crystal, symmetry, case, functional, remark, result, lab value
antifluorite Li2Te, Fm-3m, -1% biaxial strain in the (001) plane, rev-vdW-DF2, -, lowest optical phonon frequency at Γ (imaginary shown as negative) 253.2 cm^-1, -
zinc-blende BeS, -, +2% [001] uniaxial strain, PBEsol, -, lowest optical phonon frequency at Γ (imaginary shown as negative) 570.3 cm^-1, -
ordered In0.5Ga0.5S0.5Te0.5, Pm, (001)-plane biaxial strain: +1%, PBEsol, -, elastic strain energy 0.707 meV atom⁻¹; mean in-plane normal stress in the tension-positive convention 0.431 GPa, -
TlGaS2, I4/mcm, -, PET-OMAD-S (machine-learned potential), -, volume per atom 24.4 Å3/atom, -
MoCoSi, P-62m, at the lattice parameters of TiCoSi, PBEsol, doubtful, basal-plane resistivity due to electron-phonon scattering at 300 K 129.3 μΩ cm; phonon contribution to the c-axis resistivity at 300 K 184.5 μΩ cm; electron-phonon interaction constant lambda 0.436; electron mean free path (EMFP) at 300 K 1.546 nm, -
Cd2HgZnSe4, Cm, +1.6% biaxial strain in the (001) plane, B3PW91, -, computed energy band gap 1.29 eV, -
Cs2Li2Cd2Te3Se, C2, -, PBEsol, -, static dielectric constant ε0 11.0, -
NbV5, C2/m, -, HSE06, -, density of electronic states g(E) within roughly 0.4 eV on either side of the Fermi level 1.135 states/eV per atom, -
TiSi2C3, P3m1, -, GLLB-SC, -, computed smallest direct gap 2.245 eV, -
delafossite CoPdO2, -, -, PBEsol, -, density of electronic states g(E) within roughly 0.2 eV on either side of the Fermi level 0.163 states/eV per atom; mean magnitude of the group velocity on the Fermi surface 5.265 10⁵ m/s; intraband plasma frequency ωp (isotropic average) 3.571 eV; Drude plasma frequency for light polarized in the basal plane 4.368 eV; ⟨ρλ⟩ (orientational average) 22.57 10⁻¹⁶ Ω m²; ρλ figure of merit for basal-plane transport 15.10 10⁻¹⁶ Ω m², "plasma energy = 0.285 eV (single crystal, along c, 295 K, polarized reflectance), plasma energy = 4.09 eV (single crystal, in the basal plane, Drude fit to the optical conductivity)"
In5P2N2Sb, Cm, -, PET-OMat-S (machine-learned potential), -, transverse sound velocity vt of the polycrystalline aggregate 2.302 km/s; elastic-constant Debye temperature TD 268.7 K, -
W2AlC, P63/mmc, "-2.25% (10-10) biaxial strain, out-of-plane dimension fixed", PET-MAD-S 1.6 (machine-learned potential), without LO-TO splitting, highest-frequency Γ mode without LO–TO splitting 661 cm^-1, -
wurtzite BeTe, P63mc, -, PBEsol, -, lowest optical phonon frequency at Γ (imaginary shown as negative) 65.54 cm^-1; orientation-averaged phonon thermal conductivity at 300 K 68.09 W/(m·K); κph(300 K) perpendicular to the c axis 69.19 W/(m·K); κph ∥ c at 300 K 65.89 W/(m·K); direction-averaged lattice contribution to the thermal conductivity at 300 K with every element isotopically pure 133.4 W/(m·K), -
Ag3BiSe4, P-43m, -, TPSS, -, density of electronic states g(E) within roughly 0.2 eV on either side of the Fermi level 0.653 states/eV per atom, -
BaYB2O6, R-3, -, OFR2, -, computed energy band gap 0.00 eV, -
PbWO3, Pm-3m, -, PET-OMAD-S (machine-learned potential), -, Γ-point frequency of the computational cell's topmost phonon branch 701.0 cm^-1, -